HSE06 hybrid DFT run on W3Pd2 (I4/mmm), +1% biaxial strain in the (110) plane finished: computed band-gap energy = 0.00 eV
mBEEF run on Re3Pb (P4mm, no. 99), using the Mn3Pb cell parameters finished: computed band-gap energy = 0.00 eV
HSE06 hybrid DFT run on RbCr5S8 (C2/m, no. 12), (001) biaxial strain, ε_∥ = +1.5%, ε_⊥ = 0 finished: computed band-gap energy = 1.65 eV
HSE06 hybrid DFT run on ZrTi2N (Cmmm, no. 65) finished: computed band-gap energy = 0.00 eV
HSE06 hybrid DFT run on 21R-SiC (R3m, no. 160), strained +4.5% in shear between [1-100] and [11-20] finished: computed band-gap energy = 2.33 eV; vs experimental value: unstrained SiC (21-layer polytype, R3m): band gap = 2.85 eV (optical)
r2SCAN+rVV10 run on Cu3Ge (P63/mmc, no. 194) finished: computed band-gap energy = 0.00 eV
HSE12s run on Ba4PbSeI2 (P2/m, no. 10), -1.5% isotropic strain within the (001) plane finished: computed band-gap energy = 0.00 eV
B3PW91 run on Li2SrSnSe4 (I-42m, no. 121) finished: computed band-gap energy = 3.03 eV
CAM-B3LYP run on BS (Fmm2), on the lattice of BSe finished: computed band-gap energy = 5.72 eV; vs experimental value: unstrained BS (rhombohedral layered r-BS, R-3m): band gap = 3.1 eV (powder, 300 K, UV-visible absorption spectroscopy)
vdW-DF2 run on γ′-Ni3Al, uniaxial strain ∥ [111]: +1.6% finished: computed band-gap energy = 0.00 eV; vs experimental value: unstrained Ni3Al (Cu3Au type, Pm-3m): band gap = 0 eV (a metal, no gap)
rev-vdW-DF2 run on Hf3TiS6Se2 (C2/m, no. 12) (remark: doubtful: the gap is so narrow that the bands may be crossed or inverted) finished: computed band-gap energy = 0.09 eV
vdW-DF-C09 run on NaCuMnSe2 (Cm, no. 8) finished: computed band-gap energy = 0.85 eV
HSE06 hybrid DFT run on TaAl5 (R32) finished: computed band-gap energy = 0.00 eV
PBEsol+D3 run on Mg6Zn3HgS2Te8 (Cm, no. 8), (100) biaxial strain, ε_∥ = +2%, ε_⊥ = 0 finished: computed band-gap energy = 1.05 eV
r2SCAN meta-GGA run on Mg2Zn3S5 (I-4m2, no. 119) finished: computed band-gap energy = 3.12 eV
RS-DDH run on SrMgO4 (C2, no. 5) finished: computed band-gap energy = 6.17 eV
DFT (PBEsol) run on NiTi2S4 (C2/m, no. 12), external pressure of 2 GPa finished: computed band-gap energy = 0.00 eV
WC run on FePt6Ni (P4/mmm), -2% biaxial strain in the (001) plane finished: computed band-gap energy = 0.00 eV
rev-vdW-DF2 run on In2Al2STe3 (P3m1) finished: computed band-gap energy = 0.39 eV
r2SCAN meta-GGA run on EuSrTi2O6 (I-42m, no. 121) finished: computed band-gap energy = 0.00 eV
r2SCAN meta-GGA run on La3TiO (Pm-3m, no. 221) finished: computed band-gap energy = 0.00 eV
MS1 run on Ir3Rh3Pt2Al8 (Fmm2), Fmm2 order with 43% unlike pairs finished: computed band-gap energy = 0.00 eV
r2SCAN+rVV10 run on ZrB12 (Fm-3m, no. 225), (111) biaxial strain, ε_∥ = +2.4%, ε_⊥ = 0 finished: computed band-gap energy = 0.00 eV; vs experimental value: unstrained ZrB12 (Fm-3m): band gap = 0 eV (a metal, no gap)
r2SCAN meta-GGA run on Bi2O2S (Pnnm, no. 58), external pressure of 1.5 GPa (remark: doubtful: the cell's symmetry or starting geometry may have kept it from a lower structure) finished: computed band-gap energy = 1.20 eV
PBEsol+DMFT run on Mo6Co (R-3m), at 1.5 GPa finished: computed band-gap energy = 0.00 eV
HSEsol run on NbCoSe2 (P-4m2, no. 115) finished: computed band-gap energy = 0.00 eV
DFT (PBEsol) run on ZnCd4S4Se (P1, no. 1) finished: computed band-gap energy = 1.01 eV
HSE06+D3(BJ) run on C7H3ClN2O2 (P-1, no. 2) finished: computed band-gap energy = 3.78 eV
LAK run on Hf2Ti2Al3 (P6/mmm, no. 191), uniaxial strain ∥ [1-100]: -1.5% finished: computed band-gap energy = 0.00 eV
evGW0@r2SCAN run on NaNbWO6 (P-421m), -1% biaxial strain in the (001) plane finished: computed band-gap energy = 4.18 eV
r2SCAN meta-GGA run on In2GaAl2BAs6 (P1), P1 order with 55% unlike pairs finished: computed band-gap energy = 0.40 eV
HSE06 hybrid DFT run on MnF2 (P4/nbm) finished: computed band-gap energy = 5.17 eV; vs experimental value: MnF2 (rutile, P42/mnm): band gap = 9.0 eV